{"compound": "fluorite-type SrCl2", "space_group": "Fm-3m", "system": "-0.5% biaxial strain in the (110) plane", "lab value": "unstrained SrCl2 (Fm-3m): band gap = 7.5 eV (Cl K and L2)", "method": "GW (G0W0@PBE)", "calculated VBM–CBM gap [eV]": 7.7}
{"compound": "cubic BN (boron nitride)", "space_group": "F-43m", "system": "+3% biaxial strain in the (110) plane, other dimensions held", "lab value": "unstrained BN (cubic, F-43m): band gap = 6.36 eV (indirect)", "method": "PBE+D3", "calculated VBM–CBM gap [eV]": 4.2}
{"compound": "trigonal ScYAlN3", "space_group": "P3m1", "method": "HSEsol", "calculated VBM–CBM gap [eV]": 1.2}
{"compound": "zinc-blende BeS", "space_group": "F-43m", "lab value": "band gap = 5.5 eV", "method": "HSE06@PBE", "calculated VBM–CBM gap [eV]": 4.1}